DFT results

SrTiO2 in P4/nmm was studied in r²SCAN+U, where its cell volume per atom equals 15 Å3/atom. BiNiO2F in P4mm was studied in r²SCAN+rVV10, where its cell volume per atom equals 13 Å3/atom. Within r²SCAN+U, CuAlO3 in Fddd is found to have a cell volume per atom of 10 Å3/atom. Within r²SCAN+rVV10, ordered AlSb0.5As0.5 in R3m is found to have a cell volume per atom of 26 Å3/atom. NdTi5Sb in R3m was studied in r2SCAN meta-GGA, where its cell volume per atom equals 22 Å3/atom. Within r²SCAN+rVV10, WSb2F in C2/m is found to have a cell volume per atom of 22 Å3/atom. Zr5Al2C3 in R-3m was studied in r2SCAN meta-GGA, where its cell volume per atom equals 17 Å3/atom. Ba3BiAs in Pnma was studied in r²SCAN+rVV10, where its cell volume per atom equals 45 Å3/atom. CsTaS4 in Cm was studied in HSE06 hybrid DFT, where its cell volume per atom equals 40 Å3/atom. 1T-titanium(IV) selenide was studied in r²SCAN+rVV10, where its cell volume per atom equals 22 Å3/atom. Measurements on it find a volume of 21.80 Å³/atom (diffraction). Within r²SCAN+rVV10, HgBeO2 in P1 is found to have a cell volume per atom of 12 Å3/atom. Within r2SCAN meta-GGA, CoRh2Te4 in Fd-3m is found to have a cell volume per atom of 24 Å3/atom. Within r2SCAN meta-GGA, Sr2YSnN3 in I-42m is found to have a cell volume per atom of 19 Å3/atom. Within r²SCAN+rVV10, In2GeTe4 in P63/mmc is found to have a cell volume per atom of 30 Å3/atom. ZrVGe in P-62m was studied in r2SCAN meta-GGA, where its cell volume per atom equals 17 Å3/atom. Within r2SCAN meta-GGA, trichromium dicarbide in Cmcm is found to have a cell volume per atom of 9 Å3/atom. As measured, Cr3C2 (Pnma) has a volume of 8.98 Å³/atom (diffraction). LuMoGe in Cmcm was studied in r2SCAN meta-GGA, where its cell volume per atom equals 18 Å3/atom. Within r2SCAN meta-GGA, TaRh3Ge in Cmmm is found to have a cell volume per atom of 15 Å3/atom. Hf2Si3Bi2 in Cmcm was studied in r²SCAN+rVV10, where its cell volume per atom equals 22 Å3/atom. CoPd in Cmcm was studied in r2SCAN meta-GGA, where its cell volume per atom equals 13 Å3/atom. Co5Ga8 in Pm-3m was studied in r2SCAN meta-GGA, where its cell volume per atom equals 14 Å3/atom. Within r²SCAN+U+rVV10, CrSnF7 in P2/c is found to have a cell volume per atom of 11 Å3/atom. Within r2SCAN meta-GGA, Cr5S6 in C2/m is found to have a cell volume per atom of 17 Å3/atom. Measurements on Cr5S6 (P-31c) find a volume of 16.21 Å³/atom (diffraction). HfC2O5 in P-1 was studied in r²SCAN+rVV10, where its cell volume per atom equals 12 Å3/atom.